{"compound": "F₆InNi", "space_group": "R3̄", "system": "under uniaxial strain of +3% in the [0001] direction, other dimensions fixed", "method": "PET-OMat-S (machine-learned potential)", "lowest Γ-point phonon frequency excluding acoustic modes (imaginary reported as negative) [cm⁻¹]": 114.8}
{"compound": "Cd₃SeSnTe₃", "space_group": "R3m", "method": "N12", "mean atomic volume [A^3/atom]": 33.8}
{"compound": "Cs2PbClI5", "space_group": "I4mm", "method": "DFT-HSE06", "ΔE_f [eV atom⁻¹]": -1.07}
{"compound": "Ca₂LaO₂", "space_group": "R3̄m", "method": "r2SCAN+rVV10", "mean atomic volume [A^3/atom]": 19.5}
{"compound": "NbNi₃", "space_group": "P6₃/mmc", "method": "DFT-PBEsol", "ΔE_f [eV atom⁻¹]": -0.32, "observed": "NbNi3 (Pmmn): formation enthalpy = -130 kJ/mol (give or take 0.049, by calorimetry)"}
{"compound": "HfSb2", "space_group": "P4/nmm", "method": "DFT-PBEsol", "remark": "without LO-TO splitting", "ω_max(Γ) [cm⁻¹]": 206}
{"compound": "cubic hafnium pyrovanadate", "space_group": "Pa3̄", "method": "HISS", "calculated minimum direct band gap [eV]": 4.835}
{"compound": "W2GaC", "space_group": "R3m", "system": "+2.4% biaxial strain in the (0001) plane", "method": "rMS-RPBEl", "mean atomic volume [A^3/atom]": 13.4}
{"compound": "GeNiTi", "space_group": "Pnma", "system": "uniaxial strain ∥ [010]: -1%", "method": "MACE-MPA-0 (machine-learned potential)", "mean atomic volume [A^3/atom]": 14.1}
{"compound": "CuPRu", "space_group": "F4̄3m", "method": "PET-OMAD-S (machine-learned potential)", "polycrystalline longitudinal elastic wave velocity v_l [km s⁻¹]": 5.922, "shear sound speed (polycrystalline) [km s⁻¹]": 2.830, "Debye temperature (elastic) [K]": 401.4}
{"compound": "Mg3NbSbO8", "space_group": "R3m", "method": "DFT-r2SCAN", "ε_s": 8.9}
{"compound": "CaO₂Zn", "space_group": "Cmcm", "method": "DFT-HSE06", "calculated minimum direct band gap [eV]": 3.916}
{"compound": "In₃Pd₂Rh", "space_group": "P3̄m1", "method": "DFT-HSE06", "ΔE_f [eV atom⁻¹]": -0.67}
{"compound": "Ag₂MgSe₄Sn", "space_group": "I4̄2m", "method": "PET-OMAD-S (machine-learned potential)", "elastic stiffness coefficient c44 [GPa]": 21.22, "Poisson's ratio ν_H in the Hill approximation": 0.369, "polycrystalline longitudinal elastic wave velocity v_l [km s⁻¹]": 3.622, "shear sound speed (polycrystalline) [km s⁻¹]": 1.652, "Debye temperature (elastic) [K]": 185.5}
{"compound": "Al₇Ru", "space_group": "Fmmm", "method": "DFT-r2SCAN", "density ρ [g/cm3]": 4.024, "average nearest-neighbor distance [angstrom]": 2.733, "a-axis lattice constant [angstrom]": 5.484, "unit-cell parameter b [angstrom]": 7.799, "unit-cell parameter c [angstrom]": 11.19, "average distance from the Ru site to its 12 nearest neighbors [angstrom]": 2.743}
{"compound": "CaO", "space_group": "Pm-3m", "method": "RPA@r2SCAN", "ΔE relative to the B1 phase [meV atom⁻¹]": 500.0}
{"compound": "Au₃Co₂NiO₆", "space_group": "C2/m", "method": "DFT-PBEsol", "remark": "not the ground state", "net spin moment [μB per atom]": 0.08}
{"compound": "Br₃CsK₂", "space_group": "Immm", "method": "DFT-PBEsol", "mean atomic volume [A^3/atom]": 39.2}
{"compound": "GeO₃Sn", "space_group": "R3", "method": "DFT (LDA)", "mean atomic volume [A^3/atom]": 14.4}
{"compound": "gallium nitride (GaN)", "system": "+1% (101̄0) biaxial strain", "method": "DFT-PBEsol", "ε_s": 10.7, "observed": "unstrained GaN (wurtzite, P63mc): static permittivity = 9"}
{"compound": "AgZn₂Zr", "space_group": "P4/mmm", "method": "DFT-PBEsol", "lowest Γ-point phonon frequency excluding acoustic modes (imaginary reported as negative) [cm⁻¹]": 70.19}
{"compound": "ordered In₀.₅Al₀.₅P₀.₂₅As₀.₇₅", "space_group": "P4̄m2", "method": "PBEsol+D4", "mean atomic volume [A^3/atom]": 24.3}
{"compound": "Fe2CoGe", "space_group": "P4/mmm", "system": "-1% biaxial strain in the (100) plane", "method": "DFT-r2SCAN", "D(E) averaged from about 0.2 eV below to about 0.2 eV above E_F [states/eV per atom]": 0.647, "mean Fermi speed [10⁵ m/s]": 4.193, "spin polarization around the Fermi energy [%]": -46.90, "largest local magnetic moment (spin contribution) [μ_B]": 2.894, "E(ε) − E(0) [meV atom⁻¹]": 1.521, "average in-plane stress (σ_xx + σ_yy)/2 (tensile > 0) [GPa]": -1.900}
{"compound": "ordered In₀.₅Al₀.₅P", "space_group": "P3m1", "system": "under 4 GPa pressure", "method": "GLLB-SC", "calculated minimum direct band gap [eV]": 2.852, "observed": "In0.5Al0.5P (alloy, F-43m): smallest direct gap = 2.69 eV (film, 5 K)"}